Calculated properties

We ran SG4 on ScInSe3 [R3m] and found that its calculated lowest direct band-gap energy E_dir is 0.881 eV.

Experiment gives unstrained Pb4Ga4GeS12 (P-421c) a band gap of 2.35 eV (optical spectrum). When Pb4Ga4GeS12 [P-421c] (+3.6% biaxial strain in the (001) plane, other dimensions held) is calculated with r2SCAN+rVV10, the calculated lowest direct band-gap energy E_dir is 2.816 eV.

When BaAlGeH [P3m1, #156] is calculated with HSE06@PBE, the calculated lowest direct band-gap energy E_dir is 1.621 eV.

We ran BEEF-vdW on Sb7PS12 [Pm] and found that its calculated lowest direct band-gap energy E_dir is 1.124 eV.

We ran M11-L on Ti₂FePdBi₂ [I4̄2d, #122] (at a pressure of 2.5 GPa) and found that its calculated lowest direct band-gap energy E_dir is 0.900 eV.

When rhombohedral aluminum carbide is calculated with HSE06, the calculated lowest direct band-gap energy E_dir is 2.936 eV and the mh* (harmonic average over directions) is 0.713 m_0.

We ran DD-PBE0 on YIrH₆ [R3̄m, #166] and found that its calculated lowest direct band-gap energy E_dir is 3.610 eV.

In the lab, TiO2 (P42/mnm) shows a smallest direct gap of 3.2 eV (rutile). When rutile TiO2 [P42/mnm] is calculated with r2SCAN+rVV10, the calculated lowest direct band-gap energy E_dir is 2.170 eV.

We ran PBEsol on Zn₄AlGaO₇ [P6₃/mmc, #194] (ε_biax = +3% in the (0001) plane, all other strains zero) and found that its calculated lowest direct band-gap energy E_dir is 1.089 eV.

When sodium aurate [Cmcm, #63] (ε_[010] = +2%, uniaxial) is calculated with PBEsol, the calculated lowest direct band-gap energy E_dir is 1.519 eV.

We ran PBEsol on La₃MnAlS₇ [P6₃, #173] (AFM, alternating (0001) planes) and found that its calculated lowest direct band-gap energy E_dir is 1.138 eV.

When ZrSi₅N₈ [I4̄, #82] is calculated with DD-RSH-CAM, the calculated lowest direct band-gap energy E_dir is 5.219 eV.

We ran rev-vdW-DF2 on In₂GaTeSe₂ [Cm, #8] (uniaxial ε_[100] = -3%, ε⊥ = 0) and found that its calculated lowest direct band-gap energy E_dir is 0.316 eV.

We ran PBEsol on Pt2SnGeSe2 [P21] (-1.5% biaxial strain in the (001) plane) and found that its calculated lowest direct band-gap energy E_dir is 0.749 eV.

We ran TM on Hf₃PtSe₇Te [P3m1, #156] (remark: doubtful: the gap is so narrow that the bands may be crossed or inverted) and found that its calculated lowest direct band-gap energy E_dir is 0.921 eV.

Experiment gives Mg0.25Zn0.75O (alloy, P63mc) a band gap of 3.83 eV (film, optical absorption). When ordered Mg₀.₂₅Zn₀.₇₅O [Pm, #6] is calculated with WC, the calculated lowest direct band-gap energy E_dir is 1.286 eV.

When C₁₀H₁₂N₂O₈S₂ [P1̄, #2] is calculated with HSE06+D3(BJ), the calculated lowest direct band-gap energy E_dir is 5.132 eV.

We ran rVV10 on C₇H₁₁NO₅ [P1̄, #2] (ε_[010] = -2%, uniaxial) and found that its calculated lowest direct band-gap energy E_dir is 2.702 eV.

When ZnGaF₅ [Immm, #71] (ε_[100] = -3%, uniaxial) is calculated with PBEsol+D3(BJ), the calculated lowest direct band-gap energy E_dir is 4.224 eV.

When wurtzite-derived Mg₂SbN₃ is calculated with GLLB-SC, the calculated lowest direct band-gap energy E_dir is 3.145 eV.

We ran mTASK on Pb₄Sn₄SeTe₇ [R3m, #160] and found that its calculated lowest direct band-gap energy E_dir is 0.980 eV.

We ran r2SCAN+D3(BJ) on InGa7Se5S3 [P3m1] and found that its calculated lowest direct band-gap energy E_dir is 1.437 eV.

We ran r2SCAN+D3(BJ) on K₃TeO₃F₃ [R3, #146] and found that its calculated lowest direct band-gap energy E_dir is 3.491 eV.

We ran N12 on ordered Mg₀.₈Zn₀.₂Se [R3̄m, #166] and found that its calculated lowest direct band-gap energy E_dir is 1.495 eV.